Ru₂Hf₂C₃ [C2/m, monoclinic] | PBEsol | volume 12.2 A^3/atom
YSiGe [P-6m2], P-6m2 order with 100% unlike pairs | PET-OMat-S (machine-learned potential) | volume 20.5 A^3/atom
NaOsOBr₄ [C2/m, monoclinic] | rev-vdW-DF2 | volume 23.8 A^3/atom
Co₂Pb₅ [R3̄m, rhombohedral] | r²SCAN | volume 23.9 A^3/atom
CaSc₂O₄ [Fd3̄m, cubic] | HSE06 | volume 13.3 A^3/atom; vs expt.: CaSc2O4 (Pnma): volume = 11.80 Å³/atom (diffraction)
SbSeO [I4/mmm, tetragonal] | PBEsol+D3(BJ) | volume 18.2 A^3/atom
Sc₈In₂AlGa [Imm2, orthorhombic] | PET-OMat-S (machine-learned potential) | volume 22.2 A^3/atom
VWIr₁₀ [Imm2, orthorhombic] | PET-OMat-S (machine-learned potential) | volume 14.5 A^3/atom
La₂Hf₂O₅Se₂ [I4/mmm, tetragonal], +1.5% biaxial strain in the (001) plane | SevenNet-0 (machine-learned potential) | volume 18.9 A^3/atom
CdMg₃Se₂Te₂ [R3m, rhombohedral], at 2 GPa | PBEsol | volume 28.7 A^3/atom
Rb₂LaInO₄ [P2/m, monoclinic] | r²SCAN | volume 17.7 A^3/atom
C₈H₇SbTe₂ [P2₁, monoclinic], -0.5% biaxial strain in the (001) plane | r2SCAN+D3(BJ) | volume 13.9 A^3/atom